First-principles data

At the GGA-PBEsol level, Nb3Mo2Ru [Cmmm] ((001)-plane biaxial strain: -1.5%) shows an average volume per atom of 16 A^3/atom.
At the r²SCAN level, Sc4Au3Cu [P4/mmm] ((001)-plane biaxial strain: +1.5%) shows an average volume per atom of 19 A^3/atom.
According to SOGGA, CsRbZn2SbP [P-3m1] has an average volume per atom of 30 A^3/atom.
According to r²SCAN, Li5MnPt6 [Immm] (remark: not the ground state) has an average volume per atom of 14 A^3/atom.
At the rVV10 level, MnCoAl2 [P4/mmm] shows an average volume per atom of 12 A^3/atom.
At the MACE-MPA-0+D3(BJ) (machine-learned potential) level, C4H12P10S8 [P-1] (at 2 GPa) shows an average volume per atom of 15 A^3/atom.
At the GGA-PBEsol level, MgCdSTe [Amm2] shows an average volume per atom of 23 A^3/atom.
At the vdW-DF-cx level, BaSrRhH5 [Imm2] (ε_[100] = +1.2%, uniaxial) shows an average volume per atom of 15 A^3/atom.
According to SevenNet-l3i5 (machine-learned potential), NiPtAg4Cu10 [Pm] (ε_[001] = +3%, uniaxial) has an average volume per atom of 14 A^3/atom.
According to BEEF-vdW, Cu4BeZnGe2Se6Te2 [Pm] ((001)-plane biaxial strain: -1.6%) has an average volume per atom of 23 A^3/atom.
At the PET-OMat-S+D3(BJ) (machine-learned potential) level, Ti2Pd2GaSb [Ama2] (at 10 GPa) shows an average volume per atom of 17 A^3/atom.
According to LDA, Ca7Sb3O2 [I4/mmm] has an average volume per atom of 23 A^3/atom.
At the rev-vdW-DF2 level, HfSn3S6Se2 [P3m1] ((10-10)-plane biaxial strain: +3%) shows an average volume per atom of 25 A^3/atom.
At the PET-MAD-S 1.6 (machine-learned potential) level, CsKIn2Pb2 [P4mm] shows an average volume per atom of 38 A^3/atom.
According to GGA-PBEsol, BeCd3Te3S [R3m] has an average volume per atom of 28 A^3/atom.
According to r²SCAN, Zr3FeSe6 [R-3] has an average volume per atom of 23 A^3/atom.
According to HSE, ZrNi2Sb [P63/mmc] has an average volume per atom of 16 A^3/atom.
According to MACE-MPA-0 (machine-learned potential), PdAuAg2In6 [P2] has an average volume per atom of 23 A^3/atom.
At the GGA-PBEsol level, Cu2HgSiS4 [I-42m] shows an average volume per atom of 19 A^3/atom.
At the rev-vdW-DF2 level, Bi3SbSeTe5 [R3m] (at 2 GPa) shows an average volume per atom of 32 A^3/atom.
According to MS-PBEl, Sr3PbTi2O9 [P-3m1] has an average volume per atom of 13 A^3/atom.
At the SevenNet-l3i5 (machine-learned potential) level, MnFeZrGe2 [I-4m2] (at 6 GPa) shows an average volume per atom of 15 A^3/atom.
At the GGA-PBEsol level, Ge7Se6Te [C2/m] shows an average volume per atom of 22 A^3/atom.
At the HSE level, TiAg2Al5 [I4/mmm] shows an average volume per atom of 16 A^3/atom.
At the PET-OMat-S (machine-learned potential) level, Pb2Sn2S3Te [Pmm2] (ε_[100] = -2.4%, uniaxial) shows an average volume per atom of 28 A^3/atom.
According to GGA-PBEsol, Sr4CrFeO6 [C2/m] (ε_[001] = +1.6%, uniaxial) (remark: doubtful) has an average volume per atom of 14 A^3/atom.
According to HSE, Y2W [I4/mmm] (at 4 GPa) has an average volume per atom of 25 A^3/atom.
According to PET-OMat-S (machine-learned potential), V2MnAl [P42/mmc] has an average volume per atom of 13 A^3/atom.
At the BKS (force field) level, quartz (SiO2) [P3221] shows an average volume per atom of 13 A^3/atom. When it is measured, the volume is 12.62 Å³/atom (diffraction).
According to r²SCAN+rVV10, Hf2TaS2Se4 [P3m1] (ε_[0001] = -0.8%, uniaxial) has an average volume per atom of 23 A^3/atom.
At the HSE level, NbMoCo [Cm] shows an average volume per atom of 14 A^3/atom.
At the PET-OMat-S (machine-learned potential) level, VTl2F4 [I4/mmm] shows an average volume per atom of 18 A^3/atom.